{"compound": "TaHfSi", "system": "(001) thin film, roughly 7 angstroms thick, using the ordered phase's crystallographic axes, outermost hafnium atoms replaced by titanium", "method": "r²SCAN", "calculated band gap Eg [eV]": 0.0}
{"compound": "Hf2CSn", "space_group": "R3m", "system": "(11-20) face, film thickness 6.6 Å", "method": "HSEsol", "calculated band gap Eg [eV]": 0.0}
{"compound": "Mg3BN3", "space_group": "P4/mmm", "system": "(110) face, film thickness 10.9 Å", "method": "HISS", "calculated band gap Eg [eV]": 2.0}
{"compound": "Fr2Te3", "space_group": "Cmc21", "system": "(110) face, film thickness 20.8 Å", "method": "HSE12", "calculated band gap Eg [eV]": 1.7}
{"compound": "D0a Cu3Ti", "method": "r²SCAN", "calculated band gap Eg [eV]": 0.0}
{"compound": "W2B", "space_group": "I4/mcm", "system": "(101) surface, 5.4 Å film", "method": "r²SCAN", "calculated band gap Eg [eV]": 0.0, "measured": "bulk W2B (I4/mcm): band gap = 0 eV (a metal, no gap)"}
{"compound": "Nb7Ti", "space_group": "I4/mmm", "system": "(100) face, film thickness 4.6 Å", "method": "HSEsol", "calculated band gap Eg [eV]": 0.0, "measured": "bulk Nb0.875Ti0.125 (alloy, Im-3m): band gap = 0 eV (a metal, no gap)"}
{"compound": "BaO3", "space_group": "Aea2", "system": "(010) face, film thickness 3.6 Å", "method": "HSEsol+SOC", "calculated band gap Eg [eV]": 3.9}
{"compound": "Sn4Ir", "space_group": "P4/nbm", "system": "(100) face, film thickness 6.3 Å", "method": "HSE06", "calculated band gap Eg [eV]": 0.0, "measured": "bulk Sn4Ir (I41/acd): band gap = 0 eV (a metal, no gap)"}
{"compound": "W2TaS6", "space_group": "Cm", "system": "freestanding sheet, 2 monolayers", "method": "EV93", "calculated band gap Eg [eV]": 0.0}
{"compound": "AgScSrTe3", "space_group": "P21/m", "system": "(100) face, film thickness 16.2 Å", "method": "HISS+SOC", "calculated band gap Eg [eV]": 1.4}
{"compound": "L12 Ni3Fe", "space_group": "Pm-3m", "method": "LDA", "calculated band gap Eg [eV]": 0.0}
{"compound": "Cd2MgCl6", "space_group": "C2/m", "system": "freestanding sheet, 2 monolayers", "method": "HSEsol", "calculated band gap Eg [eV]": 5.3}
{"compound": "Al3Au2IrZrHf2", "space_group": "Amm2", "system": "(010) face, film thickness 17.5 Å", "method": "r²SCAN+SOC", "calculated band gap Eg [eV]": 0.0}
{"compound": "Ta2Nb5", "system": "(0001) film, about 13 Å thick ({111} on the underlying cubic axes), with Mo for the outermost Ta", "method": "HISS", "calculated band gap Eg [eV]": 0.0}
{"compound": "In2Al2PAs3", "space_group": "P3m1", "system": "(11-20) surface, 6.2 Å film", "method": "r²SCAN", "calculated band gap Eg [eV]": 1.3}
{"compound": "In5N3As2", "space_group": "R-3m", "method": "HSE12s", "calculated band gap Eg [eV]": 0.0}
{"compound": "In2CuPd8", "system": "(100) thin film, roughly 13 angstroms thick, using the ordered phase's crystallographic axes, outermost indium atoms replaced by tin", "method": "PBEsol", "calculated band gap Eg [eV]": 0.0}
{"compound": "Cu2Pt", "space_group": "I41/amd", "system": "(001) face, film thickness 22.3 Å", "method": "HSE12s", "calculated band gap Eg [eV]": 0.0}
{"compound": "Ni2Pt", "space_group": "C2/m", "system": "(100) face, film thickness 15.4 Å", "method": "PBEsol", "calculated band gap Eg [eV]": 0.0}
{"compound": "CrTa12", "space_group": "R-3m", "system": "(10-11) face, film thickness 4.6 Å", "method": "HSE12", "calculated band gap Eg [eV]": 0.0}
{"compound": "Pt3Cu4", "space_group": "R3m", "system": "(11-20) surface, 6.7 Å film", "method": "HSE06", "calculated band gap Eg [eV]": 0.0}
{"compound": "Rb2Li4Ac2BiSb3", "space_group": "Cm", "method": "HSE06", "calculated band gap Eg [eV]": 1.2}
{"compound": "AgRbBr3", "space_group": "I4/m", "method": "PBEsol+D3(BJ)", "calculated band gap Eg [eV]": 0.0}